Simulation summary

hexagonal cobalt aluminide (CoAl) in P-6m2, hexagonal by PBE -> volume 12.3 Å³/atom
monoclinic HgO3SnZn in Cm, monoclinic, at 8 GPa by PBEsol -> volume 12.8 Å³/atom
Li8HfO6 in R-3, +2.4% biaxial strain in the (11-20) plane by PBEsol -> volume 9.0 Å³/atom
tetragonal Co5Ge2Si3 in P4/mmm, tetragonal, under biaxial strain of -0.5% in the (001) plane by PBE -> volume 11.5 Å³/atom
tetradymite-type Sb2SeTe2, under biaxial strain of +0.8% in the (0001) plane by PBE+D3(BJ) -> volume 29.9 Å³/atom; vs experiment: unstrained Sb2SeTe2 (R-3m): volume = 30.32 Å³/atom (302 K, diffraction)
tetragonal Nb2Ru5Ta2Ti in P4/mmm, tetragonal, under biaxial strain of +1.5% in the (001) plane by PBE -> volume 15.9 Å³/atom
gallium phosphide (GaP), under biaxial strain of -1% in the (110) plane by PBEsol -> volume 19.8 Å³/atom; vs experiment: unstrained GaP (F-43m): volume = 20.24 Å³/atom (diffraction)
Zr2Cr2WRe in C2/m by SevenNet-l3i5 (machine-learned potential) -> volume 16.8 Å³/atom